Computed values

Within DFT-PBE, cubic copper telluride (CuTe) (F-43m, #216) is found to have a calculated bandgap of 0.00 eV. monoclinic tin niobium oxide (SnNb2O6) (C2/c, #15) was studied in r2SCAN+rVV10 with independent particles and HSE06's gap, at long wavelengths, where its Δn(ω→0) in the IPA equals 0.225 and its index of refraction n(λ → ∞) at the independent-particle level equals 2.46. Within a calculation of effective masses (r2SCAN on HSE06's structure, without spin-orbit coupling), chalcopyrite ZnGeN2 is found to have an averaged hole mass from the r2SCAN meta-GGA of 0.86 mₑ, an electron density-of-states effective mass of 0.19 mₑ, an electron effective mass in the lightest direction of 0.19 mₑ, an effective electron mass mn* in the direction of largest mass of 0.20 mₑ, an interband spacing to the next-higher band at the electron band edge of 1.61 eV and a valence-band DOS effective mass of 0.95 mₑ. Within r2SCAN+rVV10, triclinic cesium palladium selenide (Cs6Pd5Se12) (P-1, #2) is found to have a mean atomic volume of 32.3 Å3/atom. rhombohedral CsICl2 (R-3m, #166) was studied in r2SCAN+rVV10, where its calculated Kane energy EP of the lowest direct interband transition equals 0.02 eV. Within DFT-r2SCAN, tetragonal NH4In2Br3 (P-42m, #111) is found to have a mean atomic volume of 19.1 Å3/atom. Within DFT-r2SCAN, hexagonal zirconium platinum antimonide (Zr6PtSb2) (P-62m, #189) is found to have a solar absorption efficiency of a flat surface of 44 %, a localised surface plasmon Q factor (−ε1/ε2) for 633 nm light of 0.00, a 633 nm reflectivity of 54 % and a T_vis (daylight, 10 nm thick film) of 23 %. Within DFT-r2SCAN, tetragonal copper beryllium silicide (CuBeSi) (P4/nmm, #129) is found to have a mean atomic volume of 11.6 Å3/atom. orthorhombic Hf3CBi (Cmcm, #63) was studied in DFT-r2SCAN, where its mean atomic volume equals 18.8 Å3/atom. Within r2SCAN, Reuss's bound at 300 K, trigonal lithium zirconium nitride (Li2ZrN2) (P-3m1, #164) is found to have a r2SCAN Reuss-averaged bulk modulus at 300 K of 125.7 GPa. tetragonal strontium lanthanum osmium nitride (SrLaOs2N4) (P4/mmm, #123) was studied in DFT-PBEsol, where its bulk resistivity at room temperature equals 9.2 μΩ cm. Within r2SCAN+rVV10, monoclinic NaAsS2 (C2/c, #15) is found to have a calculated bandgap of 1.42 eV. As measured, NaAsS2 (P21/c) has a band gap of 2.23 eV. hexagonal yttrium copper germanide (YCuGe) (P63/mmc, #194) was studied in r2SCAN, from the Fermi surface, where its average unscreened plasma frequency equals 2.65 eV. TiReTc (P-3m1) (wavelength: 633, thickness: 10) was studied in DFT-PBEsol, where its spectrally averaged (400–700 nm) volume-normalised absorption of a small nanosphere in water equals 7.7 μm² per μm³, its spectrally averaged (700–1350 nm) volume-normalised absorption of a small nanosphere in water equals 2.4 μm² per μm³ and its average interband ε2 from 800 to 2500 nm equals 52.3. Within r2SCAN+rVV10, triclinic NaTlB2S6 (P1, #1) is found to have a mean atomic volume of 20.2 Å3/atom. hexagonal hafnium zirconium sulfide (Hf2ZrS) (P-6m2, #187) was studied in DFT-r2SCAN, where its mean atomic volume equals 20.5 Å3/atom.